Cd3S2Te [Fdd2], (010)-oriented surface, slab thickness = 6.4 Å
functional: r²SCAN+D4+SOC
remark: doubtful: it includes the strain energy of another functional's geometry
surface energy σ: 0.44 J m-2

La2Pt4CuSi3 [C222], As_Si (5-fold site), 1 out of 9
functional: DFT-PBEsol
substitution energy E_sub: 0.47 eV

VTa3NbC5 [R3m]
functional: r²SCAN-L
remark: doubtful: it includes the strain energy of another functional's geometry
formation energy from the elements: -0.63 eV atom⁻¹

Y3Pd2Al [P4/mmm], (101)-oriented surface, slab thickness = 9.9 Å
functional: DFT-PBEsol
E_vac − EF: 3.52 eV

SrCu2O2 [I4_1/amd], P_O, 1 out of 20
functional: DFT-PBEsol
substitution energy E_sub: 3.73 eV

AuSn2Bi [R3m]
functional: DFT-PBEsol
average volume per atom: 26.7 Å³ per atom

LiMnO4 [Cmcm], Cr substituting for Mn, 25% Cr
functional: DFT-HSE06
calculated max. energy gap near EF: 1.870 eV
calculated highest occupied to lowest unoccupied eigenvalue gap: 1.870 eV
net spin magnetization integrated over the cell: 1 Bohr magnetons
largest local magnetic moment (spin contribution): 0.541 Bohr magnetons

Ag4SiO4 [P42/n]
functional: DFT-r2SCAN
average volume per atom: 14.5 Å³ per atom
experimental value: volume = 14.75 Å³/atom (diffraction)

AgSbTe2 [P-3m1], Ag_Sb^{×} (site 2 of 2), 36 atoms per supercell, pure elements as reference
functional: r²SCAN+SOC
remark: doubtful: it includes the strain energy of another functional's geometry
E_f: -0.67 eV

La2Rh4AgAs3 [P-4m2]
functional: r²SCAN+SOC
electronic density of states near the Fermi level (within about 0.4 eV): 0.517 states/eV per atom

LiMgLa2Rh2Si4 [C222]
functional: r²SCAN+SOC
formation energy from the elements: -0.77 eV atom⁻¹

HfSnS4 [P2_1/m]
functional: SevenNet-0+D3(BJ) (machine-learned potential)
arithmetic mean of the Voigt and Reuss shear moduli: 21.68 GPa
polycrystalline Young's modulus (Hill): 54.87 GPa
polycrystalline Poisson's ratio ν (Hill average): 0.265